| crystal | space group | case | experiment | method | remark | result |
|---|---|---|---|---|---|---|
| uranyl dihydroxide | Pbca | - | volume = 12.59 Å³/atom (diffraction) | r2SCAN+rVV10 | - | volume per atom 12 Å³/atom |
| CsBa3Ni8Ge2As6 | P4/mmm | - | - | r²SCAN | - | bulk elastic modulus 57 GPa |
| IrPd11Au4Sn13Sb3 | P3m1 | - | - | DFT-LDA | - | ΔH_f -0.4 eV per atom |
| Ga3AsS3 | Pc | - | - | r2SCAN+rVV10 | - | volume per atom 22 Å³/atom |
| Rb2PrTe2Br | P-3m1 | - | - | r2SCAN+rVV10 | or more | hole effective mass in the heaviest direction 50 mₑ |
| Ni5SiTe2 | I4/mmm | - | - | r²SCAN | - | bulk elastic modulus 33 GPa |
| SiSbAs | Pbam | - | - | r²SCAN | - | ΔH_f 0.0 eV per atom |
| Ba32Ga12O | P1 | (001) surface | - | RPBE | on the first side of (001), next to Ba and Ga | RPBE dissociative adsorption energy of N2 (adjacent fragments) -1.71 eV |
| Zr6ON | R32 | - | - | r²SCAN | - | rigidity modulus 66 GPa; Young modulus 171 GPa |
| Ge(SeO3)(TeO3) | P2_13 | (111) surface plane | - | r2SCAN+rVV10 | - | γ_surf 1.0 J/m^2 |
| Si2O3Se | Ima2 | (011) surface | - | r²SCAN | - | γ_surf 1.0 J/m^2 |
| LiCa2ICl3F | P-1 | - | - | HSE | - | theoretical band gap 6.1 eV |